Simulation summary

PBEsol gives TmCuGe in P6_3mc (-2.4% uniaxial strain along [11-20]) an atomic volume of 18.2 A^3/atom.
As measured, unstrained VCo3 (P6/mmm) has a volume of 11.21 Å³/atom (diffraction). r2SCAN predicts that VCo3 in Pm-3m (+3% biaxial strain in the (111) plane) has an atomic volume of 11.0 A^3/atom.
PBEsol predicts that ZrTiPd2Si2 in P-4m2 has an atomic volume of 17.4 A^3/atom.
EAM (force field) gives PdPt2Al in P4/mmm an atomic volume of 14.9 A^3/atom.
HSE06+D3(BJ) predicts that InGeS3 in P-31m has an atomic volume of 21.4 A^3/atom.
r2SCAN gives Hf2Ir2Co2InSi in P-4m2 an atomic volume of 15.3 A^3/atom.
PBEsol predicts that Co2Pt2Cu3 in C2/m (+1.5% biaxial strain in the (001) plane) has an atomic volume of 12.6 A^3/atom.
BEEF-vdW predicts that Rb3KCu2As2 in Pm has an atomic volume of 32.6 A^3/atom.
In the lab, Sb (R-3m) shows a volume of 29.99 Å³/atom (78 K, diffraction). HSE06+D3(BJ) predicts that Sb in C2/m has an atomic volume of 28.7 A^3/atom.
r2SCAN predicts that Sc2Pb3Ge in Pm has an atomic volume of 24.1 A^3/atom.
r2SCAN gives In5Ga2P5As2 in Imm2 an atomic volume of 24.8 A^3/atom.
r2SCAN predicts that Ga6As3P2Sb in Cm (+3% uniaxial strain along [001]) has an atomic volume of 23.4 A^3/atom.
rev-vdW-DF2 predicts that Hf2NbSe3Te3 in P3m1 has an atomic volume of 26.0 A^3/atom.
PBEsol predicts that KCdCO3H in P-6m2 has an atomic volume of 13.2 A^3/atom.
TM predicts that LaAu4Al3 in P4/mmm has an atomic volume of 19.6 A^3/atom.
PBEsol gives LiIn5S4Se4 in P-42m (-1% uniaxial strain along [110]) an atomic volume of 25.8 A^3/atom.